DFT results

* hcp Y (P63/mmc): AM05 atomic volume 31.7 Å3/atom; vs experiment: volume = 33.01 Å³/atom (diffraction)
* rock-salt YS (Fm-3m), -1% uniaxial strain along [110]: DFT (r2SCAN) atomic volume 21.0 Å3/atom; vs experiment: unstrained YS (Fm-3m): volume = 20.65 Å³/atom (diffraction)
* IrSn2 (No. 225): MACE-MPA-0 (machine-learned potential) atomic volume 21.8 Å3/atom; vs experiment: volume = 21.22 Å³/atom (diffraction)
* Na (C2/m): PET-OMAD-S (machine-learned potential) (remark: doubtful) atomic volume 36.4 Å3/atom; vs experiment: Na (Im-3m): volume = 37.71 Å³/atom (5 K, diffraction)
* A15 Zr3Sn (Pm-3n): DFT-PBEsol atomic volume 21.5 Å3/atom; vs experiment: volume = 22.31 Å³/atom (diffraction)
* NiAs-type magnesium selenide: DFT-PBEsol atomic volume 20.3 Å3/atom
* SrCaCd4P4 (No. 12): PET-OMAD-S (machine-learned potential) atomic volume 22.4 Å3/atom
* Cs2ICl (No. 123): DFT (LDA) atomic volume 37.7 Å3/atom
* cubic boron arsenide, biaxially strained by +2.4% in the (001) plane: GFN1-xTB (tight binding) atomic volume 13.5 Å3/atom; vs experiment: unstrained BAs (F-43m): volume = 13.63 Å³/atom (diffraction)
* Sr (Fm-3m): DFT-PBEsol atomic volume 51.8 Å3/atom; vs experiment: volume = 56.32 Å³/atom (diffraction)
* bcc chromium: DFT (r2SCAN) atomic volume 11.2 Å3/atom; vs experiment: volume = 11.99 Å³/atom (diffraction)
* ReC2 (No. 194): DFT-PBEsol atomic volume 9.4 Å3/atom
* Au (gold) (No. 225): DFT (LDA) atomic volume 16.9 Å3/atom; vs experiment: volume = 16.88 Å³/atom (293 K, diffraction)
* alpha-quartz silica: PET-MAD-S 1.6 (machine-learned potential) atomic volume 12.6 Å3/atom; vs experiment: volume = 12.56 Å³/atom (diffraction)
* diamond cubic Si (Fd-3m): PET-OMat-S (machine-learned potential) atomic volume 20.4 Å3/atom; vs experiment: volume = 20.02 Å³/atom (diffraction)
* Ga4SbP3 (No. 215): PET-OMAD-S (machine-learned potential) atomic volume 22.0 Å3/atom
* HfNbN2 (No. 187): DFT-PBEsol atomic volume 11.1 Å3/atom
* rhombohedral aluminum fluoride, biaxially strained by +3% in the (0001) plane: DFT-PBEsol atomic volume 11.6 Å3/atom; vs experiment: unstrained AlF3 (R-3c): volume = 10.92 Å³/atom (diffraction)
* CaF2 (Fm-3m): WC atomic volume 13.4 Å3/atom; vs experiment: volume = 13.50 Å³/atom (100 K, diffraction)
* antifluorite magnesium stannide (No. 225), P = 1 GPa: DFT-PBEsol atomic volume 25.0 Å3/atom; vs experiment: Mg2Sn (Fm-3m) at ambient pressure: volume = 25.80 Å³/atom (diffraction)
* GaAl2AsN4 (No. 121): DFT-PBEsol atomic volume 11.9 Å3/atom
* Ti2HfC3 (I4/mmm): DFT-PBEsol atomic volume 10.8 Å3/atom
* AuInSb (No. 129): DFT-PBEsol atomic volume 24.5 Å3/atom
* fluorite-type titanium hydride, biaxially strained by -3% in the (001) plane: DFT (r2SCAN) atomic volume 7.1 Å3/atom; vs experiment: unstrained TiH2 (Fm-3m): volume = 7.25 Å³/atom (diffraction)
* AlTiC2 (No. 166): PET-OMat-S (machine-learned potential) atomic volume 10.0 Å3/atom
* Al2PAs (No. 115): r²SCAN+rVV10 atomic volume 21.5 Å3/atom
* white tin (tin), biaxially strained by +1.5% in the (001) plane: DFT (r2SCAN) atomic volume 28.1 Å3/atom; vs experiment: unstrained Sn (I41/amd): volume = 27.05 Å³/atom (diffraction)
* W2TaC3 (P-6m2): DFT-PBEsol atomic volume 10.6 Å3/atom
* B2 LuAu: DFT-PBEsol atomic volume 21.0 Å3/atom; vs experiment: volume = 21.35 Å³/atom (diffraction)
* WTiC2 (Pmm2): DFT-PBEsol atomic volume 10.4 Å3/atom
* TaVN2 (P-6m2): DFT (LDA) atomic volume 9.3 Å3/atom
* VCd3 (No. 139): DFT-PBEsol atomic volume 19.1 Å3/atom